DFT results

Q: What does MEAM (force field) give for Fe₅MnCoNi₅ (No. 8)?
A: The bulk modulus B0 is 178 GPa.

Task: estimate the r2SCAN result for HfNH(110) surface (No. 216) (10.4 Å film).
Answer: EA 2.42 eV

Task: estimate the PBEsol result for Ag_Hg (next to 4 Te) in Hg₄STe₃ (No. 115) (1 in 16) (remark: doubtful).
Answer: net spin magnetization integrated over the cell 0.243 μB and maximum atom-resolved spin moment 0.026 μB

Task: estimate the rev-vdW-DF2 result for MgMoF₆ (No. 148) (remark: doubtful: the average over energy may be far from the value at the Fermi level itself, and can even change the other way).
Answer: average DOS within approximately ±0.4 eV of the Fermi level 0.504 states/eV per atom

Task: estimate the optB88-vdW result for a (001) film of SrMg6La5 (about 8 Å thick ({110} on the underlying cubic axes), with Lu for the outermost La) (remark: doubtful).
Answer: average DOS within approximately ±0.2 eV of the Fermi level 1.120 states/eV per atom

Q: What does r2SCAN give for the (11-20) surface of LaPdP (P63/mmc) (4.2 Å film)?
A: The EA is 3.00 eV.

Task: estimate the MS0 result for V₃Mo₂Ru(110) surface (No. 123) (8.5 Å film) (remark: doubtful: it includes the strain energy of another functional's geometry).
Answer: surface energy 3.02 J m-2

Q: What does LDA give for a sheet of SnGeSe3 (P21/c) (1 layer)?
A: The EA is 4.06 eV.

Q: What does r2SCAN+SOC give for Te_Se in Sc₂Se (No. 164) (1 in 9) (remark: doubtful: it includes the strain energy of another functional's geometry)?
A: The energy of substitution is 1.56 eV.

Q: What does PBEsol give for ZrTiO₄ (zirconium titanate) (No. 125)?
A: The calculated band gap is 2.95 eV.
When ZrTiO4 (alloy, Pbcn) is measured, the band gap is 3.65 eV (diffuse reflectance at room temperature).

Task: estimate the r2SCAN result for Mn₇VB₈ (No. 2) (middle pair).
Answer: shortest V–V distance 4.016 angstrom

Q: What does r2SCAN+D3(BJ) give for a neutral Ir-on-Ge antisite in half-Heusler NbIrGe (F-43m) (48-atom cell, from the pure elements)?
A: The formation energy is 3.88 eV.